DFT results

CsRbKNaS2 (space group Pmm2, No. 25) / DFT-r2SCAN / orientationally averaged electronic relative permittivity ε_r,∞: 3.365 / mean long-wavelength refractive index: 1.834
γ-germanium nitride, under 10 GPa / DFT (LDA) / orientationally averaged electronic relative permittivity ε_r,∞: 6.577 / mean long-wavelength refractive index: 2.565 / birefringence Δn (n_e − n_o): 0.000 [expt.: Ge3N4 (Fd-3m) at ambient pressure: refractive index = 2.4 (Brillouin scattering combined with laser ultrasonics)]
BiNbO4 (bismuth niobate) (space group C2/c, No. 15) / r2SCAN+D3(BJ) / orientationally averaged electronic relative permittivity ε_r,∞: 6.190 / mean long-wavelength refractive index: 2.488
BaSr2CaSe4 (space group P2/m, No. 10) / DFT-PBEsol / orientationally averaged electronic relative permittivity ε_r,∞: 5.572 / mean long-wavelength refractive index: 2.361
ZnCd2HgS4 (space group P-42m, No. 111) / DFT-PBEsol (remark: doubtful) / orientationally averaged electronic relative permittivity ε_r,∞: 7.388 / mean long-wavelength refractive index: 2.718
MgSe (magnesium selenide) (space group Cmc2_1, No. 36) / DFT-PBEsol / orientationally averaged electronic relative permittivity ε_r,∞: 4.754 / mean long-wavelength refractive index: 2.180 [expt.: MgSe (phase not stated): refractive index = 2.44 (at 589 nm); MgSe (rock-salt, Fm-3m): electronic permittivity = 5.95]
Na2InAlSeS3 (space group P1, No. 1) / DFT-PBEsol / orientationally averaged electronic relative permittivity ε_r,∞: 4.642 / mean long-wavelength refractive index: 2.155
CsAgO2 (space group Pmmm, No. 47) / N12 (remark: doubtful) / orientationally averaged electronic relative permittivity ε_r,∞: 5.548 / mean long-wavelength refractive index: 2.355
SrHOBr (space group P6_3mc, No. 186) / HLE16 / orientationally averaged electronic relative permittivity ε_r,∞: 2.482 / mean long-wavelength refractive index: 1.575 / birefringence Δn (n_e − n_o): 0.015
Rb2LiAsF6 (space group Fm-3m, No. 225) / DFT (LDA) / orientationally averaged electronic relative permittivity ε_r,∞: 2.586 / mean long-wavelength refractive index: 1.608 / birefringence Δn (n_e − n_o): 0.000
LiHgBiF6 (space group P3, No. 143) / AM05 / orientationally averaged electronic relative permittivity ε_r,∞: 3.408 / mean long-wavelength refractive index: 1.846 / birefringence Δn (n_e − n_o): 0.048
Na2InGaSe4 (space group I-4, No. 82) / r2SCAN+D3(BJ)-ATM / orientationally averaged electronic relative permittivity ε_r,∞: 4.943 / mean long-wavelength refractive index: 2.223 / birefringence Δn (n_e − n_o): 0.010
Mg4ZnSe5 (space group I4/m) / DFT (LDA) (remark: doubtful) / orientationally averaged electronic relative permittivity ε_r,∞: 7.864 / mean long-wavelength refractive index: 2.804
KTlAgTaSe4 (space group I222, No. 23) / DFT-PBEsol / orientationally averaged electronic relative permittivity ε_r,∞: 7.973 / mean long-wavelength refractive index: 2.824
Zn2SiGePAs3 (space group P1, No. 1) / DFT-r2SCAN / orientationally averaged electronic relative permittivity ε_r,∞: 11.52 / mean long-wavelength refractive index: 3.394
K3Ag3AsP (space group R3m, No. 160) / DFT-PBEsol (remark: doubtful) / orientationally averaged electronic relative permittivity ε_r,∞: 8.303 / mean long-wavelength refractive index: 2.881
Ba6MgZnO8 (space group R32, No. 155) / EV93 / orientationally averaged electronic relative permittivity ε_r,∞: 4.045 / mean long-wavelength refractive index: 2.011 / birefringence Δn (n_e − n_o): 0.004
VBiO5 (space group C2/c, No. 15), ε_biax = +1.5% in the (001) plane, all other strains zero / DFT-PBEsol (remark: doubtful) / orientationally averaged electronic relative permittivity ε_r,∞: 5.118 / mean long-wavelength refractive index: 2.262
ordered Sc0.625Ga0.375N (space group Pmmm, No. 47) / DFT-PBEsol (remark: doubtful) / orientationally averaged electronic relative permittivity ε_r,∞: 10.93 / mean long-wavelength refractive index: 3.305
CaGeTe2 (space group C2/m) / DFT-r2SCAN / orientationally averaged electronic relative permittivity ε_r,∞: 11.93 / mean long-wavelength refractive index: 3.454
CaRhO6I (space group P312, No. 149) / DFT (LDA) / orientationally averaged electronic relative permittivity ε_r,∞: 5.449 / mean long-wavelength refractive index: 2.334 / birefringence Δn (n_e − n_o): -0.675
K3AlP2 (space group Ibam, No. 72), under biaxial strain of +0.8% in the (001) plane / DFT-PBEsol (remark: doubtful) / orientationally averaged electronic relative permittivity ε_r,∞: 6.035 / mean long-wavelength refractive index: 2.457
MgBe5S2Te4 (space group P3m1) / DFT-PBEsol (remark: doubtful) / orientationally averaged electronic relative permittivity ε_r,∞: 6.796 / mean long-wavelength refractive index: 2.607
CuScS2 (space group I-42d) / GAM / orientationally averaged electronic relative permittivity ε_r,∞: 7.437 / mean long-wavelength refractive index: 2.727
CdHgZnS3 (space group Pmm2, No. 25) / DFT-PBEsol (remark: doubtful) / orientationally averaged electronic relative permittivity ε_r,∞: 7.781 / direction-averaged lattice contribution to the thermal conductivity at 300 K: 2.414 W m⁻¹ K⁻¹ / average lattice thermal conductivity of the isotopically pure crystal at 300 K: 2.460 W m⁻¹ K⁻¹ / mean long-wavelength refractive index: 2.789
Sc3In2YN6 (space group P2/m, No. 10) / DFT-PBEsol (remark: doubtful) / orientationally averaged electronic relative permittivity ε_r,∞: 10.25 / mean long-wavelength refractive index: 3.202
K3BrCl2F6 (space group C2/m, No. 12) / DFT-r2SCAN / orientationally averaged electronic relative permittivity ε_r,∞: 2.166 / mean long-wavelength refractive index: 1.472
BiPO4 (bismuth phosphate) (space group Cmcm, No. 63), under 6 GPa / DFT-PBEsol / orientationally averaged electronic relative permittivity ε_r,∞: 4.385 / mean long-wavelength refractive index: 2.094
BaSrO4 (space group Pmmm), 1 + 1 superlattice / DFT (LDA) / orientationally averaged electronic relative permittivity ε_r,∞: 3.479 / mean long-wavelength refractive index: 1.865
ZrTiN2O (space group Fmm2) / DFT-PBEsol (remark: doubtful: it relaxed to a cell whose proportions differ from the given one's by over 8%) / orientationally averaged electronic relative permittivity ε_r,∞: 7.366 / mean long-wavelength refractive index: 2.714
MgZn3Te2SSe (space group Amm2, No. 38) / DFT-r2SCAN / orientationally averaged electronic relative permittivity ε_r,∞: 6.343 / mean long-wavelength refractive index: 2.518
H4NF-III / DFT-PBEsol / orientationally averaged electronic relative permittivity ε_r,∞: 2.540 / mean long-wavelength refractive index: 1.594 / birefringence Δn (n_e − n_o): 0.000 [expt.: H4NF (solid, P63mc): refractive index = 1.315 (at 589 nm)]